Simulation summary

Calculations on chalcopyrite MgSnAs2 (I-42d) with HSE06 yield a least vertical distance from the electrons' band to the next, near its edge, in HSE06, up to 5 eV of 0.68 eV. With r²SCAN, we obtain for the nickel titanium oxide NiTi$_{2}$O$_{5}$ (Cmcm) a bulk modulus of 187 GPa. Calculations on K4MnBr6 (R-3c) with HSE06 yield a calculated least direct gap of 4.97 eV and a calculated band gap with spin-orbit coupling of 4.67 eV. With r2SCAN+rVV10, we obtain for a (120)-oriented surface of AgCuIn$_{2}$Te$_{2}$Se$_{2}$ (C2) a surface energy of 0.47 J/m2. Calculations on thortveitite (scandium disilicate) (C2/m) with r2SCAN+rVV10 yield a volume of 11.4 Å³/atom. When it is measured, the volume is 11.47 Å³/atom (diffraction). With r2SCAN, from the Fermi surface, we obtain for the tantalum boride Ta$_{3}$B$_{4}$ (Immm) a mean plasma frequency of 5.98 eV. With r²SCAN, we obtain for the yttrium aluminum selenide YAlSe$_{3}$ (Pnma) a density of 4.90 g/cm³, an energy above competing phases of 98 meV/atom and a cohesive energy of 4.56 eV/atom. Calculations on jacobsite (manganese ferrite) (temperature: 300) with Boltzmann equation in the hybrid HSE06 (remark: without scattering by spins) yield a mean lattice thermal conductivity at 300 K by the Boltzmann equation in HSE06 of 14.86 W/(m K), a lattice thermal conductivity in its worst direction at 300 K by the Boltzmann equation in HSE06 of 14.86 W/(m K) and a ratio of the best direction's lattice thermal conductivity to the worst's at 300 K by the Boltzmann equation in HSE06 of 1.00. Calculations on Hf3ZnO (Cmcm) with r²SCAN yield a phonon-limited resistivity at 300 K along the best direction in r2SCAN of 24.44 μΩ cm, a ratio of the highest to the lowest resistivity by direction in r2SCAN of 4.79, a phonon-limited resistivity at 77 K by Ziman's formula in r2SCAN of 8.20 μΩ cm, a rise of the phonon-limited resistivity with temperature at 300 K in r2SCAN of 0.360 % per K, a Drude lifetime of the electrons at 300 K in r2SCAN of 7.3 fs and a plasma energy in r2SCAN of 3.81 eV. With r2SCAN+rVV10, for the best-conducting or the mean polarisation, we obtain for the lanthanum yttrium oxide La$_{2}$Y$_{2}$O (P4/mmm) (remark: above a zero of ε1 at 6.89 eV that is too damped to count) an energy of the lowest plasmon for the best-conducting or the mean polarisation of 9.30 eV. Calculations on Zr$_{2}$SbO$_{2}$ (I4/mmm) with the Boltzmann equation for a metal (on r2SCAN's electron-phonon coupling, with PBEsol's spin-orbit correction) yield a mean free path of electrons at 300 K in r2SCAN, with any correction for spin-orbit coupling of 6.4 nm, a phonon-limited resistivity at 300 K in r2SCAN, with any correction for spin-orbit coupling of 43.68 μΩ cm, a resistivity at 300 K of a square wire 8 nm wide in r2SCAN, with any correction for spin-orbit coupling of 50.1 μΩ cm, a Drude lifetime of the electrons at 300 K in r2SCAN, with any correction for spin-orbit coupling of 13.4 fs, a ratio of the highest to the lowest resistivity by direction of 3.68 and a phonon-limited resistivity at 300 K along the best direction of 33.08 μΩ cm. Calculations on GaAlO3 (R-3) (temperature: 300, grain: 20) with r²SCAN yield a lattice thermal conductivity in its best direction at 300 K by the Boltzmann equation in r2SCAN of 17.47 W/(m K), a mean lattice thermal conductivity with one isotope of each element at 300 K by the Boltzmann equation in r2SCAN of 16.04 W/(m K), a share of the heat-carrying phonons' scattering that is by four-phonon collisions at 300 K by the Boltzmann equation in r2SCAN of 3.6 %, a free path beyond which half of the heat is carried at 300 K by the Boltzmann equation in r2SCAN of 65.3 nm, a lattice thermal conductivity along a at 300 K by the Boltzmann equation in r2SCAN of 15.14 W/(m K) and a lattice thermal conductivity along b at 300 K by the Boltzmann equation in r2SCAN of 15.14 W/(m K).